Calculated properties

Q: What does r2SCAN give for SrCaThPo4 in P2/m, no. 10?
A: The formation energy per atom is -1.43 eV atom⁻¹.

Q: What does r2SCAN give for AlTiTaN4 in Pnma, no. 62?
A: The formation energy per atom is -1.30 eV atom⁻¹.

Task: estimate the r²SCAN+rVV10 result for Er(OH)Se in Pnma.
Answer: formation energy per atom -2.21 eV atom⁻¹

Q: What does r²SCAN+rVV10 give for RuIrTaSe6 in C2/m, no. 12?
A: The formation energy per atom is -0.63 eV atom⁻¹.

Q: What does r²SCAN+rVV10 give for ScTaF8 in P-1, no. 2?
A: The formation energy per atom is -3.81 eV atom⁻¹.

Task: estimate the r2SCAN result for ZnGa2O2 in P2_1/c, no. 14.
Answer: formation energy per atom -1.36 eV atom⁻¹

Task: estimate the r2SCAN result for W2MoN5 in Cm.
Answer: formation energy per atom -0.50 eV atom⁻¹

Q: What does r2SCAN give for W3Ge2 in I4/mmm?
A: The formation energy per atom is 0.09 eV atom⁻¹.

Task: estimate the r2SCAN result for Sc2Zr2Ta7C9 in P-1.
Answer: formation energy per atom -0.80 eV atom⁻¹

Task: estimate the r²SCAN+U result for CaBiFeO4 in Pmc2_1, no. 26.
Answer: formation energy per atom -2.00 eV atom⁻¹

Q: What does r2SCAN give for Ca3N2 in R-3c?
A: The formation energy per atom is -0.94 eV atom⁻¹.
Experimentally, Ca3N2 (Ia-3) has a formation enthalpy of -431 kJ/mol (single crystal, 298 K).

Q: What does r²SCAN+rVV10 give for Ti2MoAs5 in P-6m2?
A: The formation energy per atom is -0.48 eV atom⁻¹.

Task: estimate the HSEsol result for Pd2TiO4 in P2/m, no. 10.
Answer: formation energy per atom -1.71 eV atom⁻¹

Q: What does r²SCAN+rVV10 give for half-Heusler LiInSn in F-43m?
A: The formation energy per atom is -0.30 eV atom⁻¹.

Q: What does r2SCAN give for Y2CoTi2N5 in C2/m, no. 12?
A: The formation energy per atom is -1.50 eV atom⁻¹.

Task: estimate the r2SCAN result for Fe5Co4Ge in R-3m.
Answer: formation energy per atom -0.18 eV atom⁻¹

Task: estimate the r2SCAN result for Cu6Sn in P2_1/m, no. 11.
Answer: formation energy per atom 0.02 eV atom⁻¹

Task: estimate the r2SCAN result for Ti2MnGa in F-43m.
Answer: formation energy per atom -0.39 eV atom⁻¹

Task: estimate the r2SCAN result for NiNb2N4 in P4_122, no. 91.
Answer: formation energy per atom -0.72 eV atom⁻¹

Task: estimate the HSE06 result for VO in P6_3/mmc, no. 194.
Answer: formation energy per atom -2.45 eV atom⁻¹
Experiment gives VO (Fm-3m) a formation enthalpy of -418.4 kJ/mol, or -2.168 eV/atom (298 K).

Q: What does r2SCAN give for Lu3CuO5 in P-6m2?
A: The formation energy per atom is -3.21 eV atom⁻¹.

Q: What does r²SCAN+rVV10 give for SnTeO4 in C2?
A: The formation energy per atom is -1.52 eV atom⁻¹.

Q: What does r²SCAN+rVV10 give for CoFeSe3 in Pmn2_1, no. 31?
A: The formation energy per atom is -0.25 eV atom⁻¹.

Task: estimate the r²SCAN+rVV10 result for AgC2Sb in P-1.
Answer: formation energy per atom 0.04 eV atom⁻¹

Task: estimate the PBEsol result for FeGe2 in P4/mmm, no. 123.
Answer: formation energy per atom -0.12 eV atom⁻¹

Q: What does r²SCAN+U give for V3O7 in C2/c?
A: The formation energy per atom is -2.35 eV atom⁻¹.
As measured, it has a formation enthalpy of -2327.9 kJ/mol (298 K).

Q: What does vdW-DF-cx give for orthorhombic SiS2?
A: The formation energy per atom is -0.66 eV atom⁻¹.
Experiment gives it a formation enthalpy of -250 kJ/mol (298 K, thermochemical tables).

Task: estimate the r2SCAN result for diamond-cubic Ge in Fd-3m.
Answer: formation energy per atom 0.00 eV atom⁻¹

Q: What does r²SCAN+rVV10 give for Mn3CoSb5 in C2/m, no. 12?
A: The formation energy per atom is -0.11 eV atom⁻¹.

Q: What does r2SCAN give for LaScHfO5 in P2_1/c, no. 14?
A: The formation energy per atom is -3.74 eV atom⁻¹.

Q: What does r2SCAN give for Mn2C in Pnnm, no. 58?
A: The formation energy per atom is -0.08 eV atom⁻¹.

Task: estimate the r²SCAN+U result for Ni2HfO5 in P-1, no. 2.
Answer: formation energy per atom -1.86 eV atom⁻¹